Calculated properties

Formula, Symmetry, Case, Functional, Result, experiment
MgRhSb, F-43m, -, DFT (r2SCAN), photon-energy span of the optically clear window above the lowest-lying plasmon mode 0.00 eV; bandwidth of hyperbolic dispersion 0.00 eV; C*ab 5; L* 74; a* -1; b* -5, -
KLa₅Ti₅O₁₈ (potassium lanthanum titanium oxide), "R3, rhombohedral", (11-20) slab, DFT (r2SCAN), γ_surf 1.21 J/m², -
ZrCuSiAs-type AsLaOZn, -, -, hybrid DFT (HSE06), formation energy -2.01 eV/atom, -
Cu-Al compound Cu₂Al₃, "P-3m1, trigonal", -, DFT (r2SCAN), density ρ 4.74 g/cm³; decomposition energy (negative if stable) 29 meV per atom; density of states at the Fermi energy 0.20 per eV per atom, -
lithium tetrafluoroborate, "I-4, tetragonal", -, DFT (r2SCAN), V/N 14.7 A^3/atom, "LiBF4 (P3121): volume 12.67 Å³/atom (200 K, diffraction)"
Mn2Fe2BeB4, Immm, -, DFT (r2SCAN), highest magnetic moment on any atom 2.72 μ_B; magnetic polarization J 0.00 T; unsigned degree of spin polarisation at EF 0.0 %; energy gain of the FM state over the most stable alternative spin configuration -13.3 meV per magnetic atom, -
CsVWO6, P41, -, DFT (r2SCAN), formation energy -2.47 eV/atom, -
Li-Ti-In compound LiTi₂In₃, "P4/mmm, tetragonal", -, DFT (r2SCAN), V/N 18.7 A^3/atom, -